Calculated properties

Q: What does PBEsol give for a sheet of BiInSe3?
A: The ionization potential is 5.6 eV.

Q: What does non-SCC DFTB (tight binding) give for α-cristobalite SiO2 (under +2.25% shear between [110] and [001])?
A: The lowest optical phonon at the zone centre (negative if imaginary) is 30.62 cm⁻¹.

Q: What does PBE give for Sc7YN8 (Cmmm)?
A: The density of states within about 0.4 eV of the Fermi level is 0.039 states/eV per atom.

Task: estimate the PBEsol result for a sheet of HfSnN2Cl2.
Answer: calculated smallest direct gap 2.412 eV

Task: estimate the r2SCAN+D3(BJ) result for GeSSe (#12).
Answer: energy of formation -0.3 eV per atom

Task: estimate the PBE+D3(BJ) result for YBr3 (C2/m) (on the lattice of YCl3).
Answer: mean distance to the nearest neighbour 2.761 Å and mean distance from the Br site to its 2 nearest neighbours 2.761 Å

Q: What does PET-MAD-S 1.6+D3(BJ) (machine-learned potential) give for a sheet of BiSbSe2Te (uniaxial Δa/a0 = +2%, with a the shortest lattice vector)?
A: The energy relative to the unstrained cell is 2.053 meV/atom and the uniaxial stress, positive in tension is 1.057 N/m.

Task: estimate the r²SCAN result for Fe3NiB2 (#42).
Answer: calculated band gap 0.0 eV

Task: estimate the PBEsol result for wurtzite GaSb (under uniaxial strain of +2.4% in the [11-20] direction, other dimensions fixed).
Answer: mean distance to the nearest neighbour 2.657 Å, shortest distance from Sb to its first shell of neighbours 2.657 Å and longest distance from Sb to its first shell of neighbours 2.672 Å

Q: What does SevenNet-l3i5 (machine-learned potential) give for Ca3WO6 (P21/c) (-0.8% biaxial strain in the (001) plane)?
A: The volume is 13 Å³ per atom.
When unstrained Ca3WO6 (P21/c) is measured, the volume is 12.91 Å³/atom (diffraction).

Q: What does r²SCAN give for β-Si3N4 (#176) (relaxed from P63)?
A: The calculated band gap is 4.9 eV.
As measured, Si3N4 (c (cubic), Fd-3m) has a band gap of 4.8 eV.

Q: What does PBE+D3(BJ) give for 1T-NbTe2 (P-3m1) (remark: without LO-TO splitting)?
A: The top optical phonon is 259 cm⁻¹.
Experimentally, NbTe2 (monoclinic distorted 1T, C2/m) has a highest zone-centre phonon of 254.1 cm⁻¹ (Raman spectroscopy).